Calculated properties

Mo3Ru3Ga2 [R3m], +3% biaxial strain in the (0001) plane by PET-MAD-S 1.6 (machine-learned potential) => energy relative to the unstrained structure 30.97 meV/atom, average of the two in-plane principal stresses (tension taken as positive) 11.31 GPa
thortveitite-type In2Si2O7, uniaxial [001] strain of +0.8% by HSE06 => computed smallest direct gap 4.808 eV, energy relative to the unstrained structure 0.330 meV/atom, uniaxial stress (+ tensile, − compressive) 1.262 GPa
tetragonal MgSnO3 [P4/mbm] by HSE06 => strong-absorption onset (α = 10 μm⁻¹) 4.992 eV, power reflection coefficient at 589 nm 9.336 %, real refractive index (589 nm) 1.880, imaginary part of the refractive index at 589 nm 0.000, real refractive index (193 nm) 2.089, imaginary part of the refractive index at 193 nm 0.365
monoclinic Mg2CdZnO4 [Pm] by PBEsol => computed smallest direct gap 1.411 eV
hexagonal PtTe [P6_3/mmc] by PBEsol => computed energy band gap 0.00 eV; vs lab value: PtTe (orthorhombic): band gap = 0 eV (a metal, no gap)
Fe5Pt4Mn [P4/mmm] by HSE06 => DOS within ~0.2 eV of E_F 0.395 states/eV per atom, spin polarization near the Fermi level -50.18 %, max. atomic spin moment m_s 3.947 μ_B
TaW2C [Cmmm] by PET-OMat-S (machine-learned potential) => formation energy per atom -0.06 eV per atom
hexagonal Hf5Ge3 [P6_3/mcm], (0001) in-plane biaxial strain of -1.5%, no out-of-plane cell relaxation by PBEsol => computed energy band gap 0.00 eV; vs lab value: unstrained Hf5Ge3 (P63/mcm): band gap = 0 eV (metallic, no gap)
rhombohedral Pb2Zn2S3Se [R3m] by MACE-MPA-0+D3(BJ) (machine-learned potential) => compression modulus 72 GPa
trigonal K2GeF6, biaxially strained by +2.4% in the (0001) plane by mBJ => computed smallest direct gap 9.318 eV
monoclinic Cd2V3O8 [C2/m] by r2SCAN => ⟨d_NN⟩ (V site, 6-fold coordination) 1.950 Å
orthorhombic Au2Ag6Sb [Immm] by r2SCAN => compression modulus 101 GPa
triclinic In4Hf2GeO12 [P1] by PBEsol => atomic volume 11.9 Å3/atom
MgTi2N [C2/m] by PET-OMat-S (machine-learned potential) (remark: doubtful) => compression modulus 99 GPa
tetragonal NaClF [I4/mmm], biaxially strained by -0.8% in the (110) plane by mBEEF => orientationally averaged effective hole mass (harmonic average) 1.904 m₀
Co2TaAl [P4/mmm] by rSCAN => DOS within ~0.2 eV of E_F 0.649 states/eV per atom, Fermi velocity averaged over the Fermi surface 4.125 10⁵ m/s
orthorhombic Rb2Ag2HfSe4 [C222] by revTPSS => strong-absorption onset (α = 10 μm⁻¹) 2.923 eV, power reflection coefficient at 589 nm 20.63 %, real refractive index (589 nm) 2.665, imaginary part of the refractive index at 589 nm 0.012, real refractive index (193 nm) 2.053, imaginary part of the refractive index at 193 nm 1.338
tetragonal Ag6TaNbS8 [P-4m2] by HSE06 => computed smallest direct gap 2.749 eV
KInBiH [P3m1] by r2SCAN => computed energy band gap 0.42 eV
MgY2SiN4 [I-42m] by PBEsol => Debye temperature (elastic) 380.0 K
cubic CdNbF6 [Fm-3m], in the PbNbF6 lattice by PBEsol => elastic stiffness coefficient c11 47.02 GPa, elastic stiffness coefficient c12 4.38 GPa, elastic stiffness coefficient c44 -1.64 GPa
tetragonal Pb2ZrSnO6 [P4/mmm] by r2SCAN (remark: doubtful) => orientationally averaged effective hole mass (harmonic average) 1.686 m₀
Bi2Te3-type In2Te3, uniaxial [11-20] strain of +2.25% by r2SCAN+D3(BJ) => c 29.08 Å, density ρ 6.549 g/cm³, average nearest-neighbour interatomic distance 2.922 Å, distance from indium to the closest atom in its first coordination shell 2.873 Å, first-shell In bond distance (max.) 3.174 Å, mean transverse normal strain -0.771 %; vs lab value: In2Te3 (tetradymite type, R-3m): a = 4.27, c = 29.65 Å (high-pressure phase); unstrained In2Te3 (F-43m): density = 5.8 g/cm³
Li3VO4 [P2/c] by HSE06 => density ρ 3.357 g/cm³, average nearest-neighbour interatomic distance 1.857 Å, lattice constant a 5.002 Å, b 5.812 Å, c 4.883 Å, conventional unit cell angle β 108.9 degrees
BiO2 [C2/c], -1.5% biaxial strain in the (100) plane by HSE06 => computed smallest direct gap 2.671 eV, energy relative to the unstrained structure 3.720 meV/atom, average of the two in-plane principal stresses (tension taken as positive) -2.463 GPa; vs lab value: unstrained BiO2 (C2/c): optical gap = 2.0 eV (at an unstated temperature)
orthorhombic Mg2Cd2ZnTe5 [Imm2] by vdW-DF-cx => orientationally averaged effective hole mass (harmonic average) 0.295 m₀
NaCuSe [Cmme], -2% biaxial strain in the (001) plane by PBEsol => atomic volume 24.3 Å3/atom; vs lab value: unstrained NaCuSe (P4/nmm): volume = 19.11 Å³/atom (diffraction)
tetragonal Fe2CrCSn [P4/mmm], biaxially strained by -2% in the (001) plane by PBEsol (remark: doubtful) => magnetocrystalline anisotropy K per atom (K > 0 for an easy axis) -0.036 meV/atom, MAE per unit volume (positive for easy-axis anisotropy) -0.521 MJ/m³
tetragonal Cu2MoSe4 [I-42m], strained +3.6% in shear between [100] and [001] by TASK => computed smallest direct gap 1.410 eV
tetragonal Mo2Mn [I4/mmm] by PBEsol+DMFT (remark: not the ground state) => largest long-lived d-shell local moment in the paramagnetic state 1.776 μ_B, largest equal-time local magnetic moment of any d shell 2.641 μ_B, effective mass enhancement 2.938
tetragonal Ru2NiSnSi2 [P4/mmm] by HSE06 => computed energy band gap 0.00 eV
rhombohedral ZnIrBr6 [R-3] by r2SCAN => computed energy band gap 0.00 eV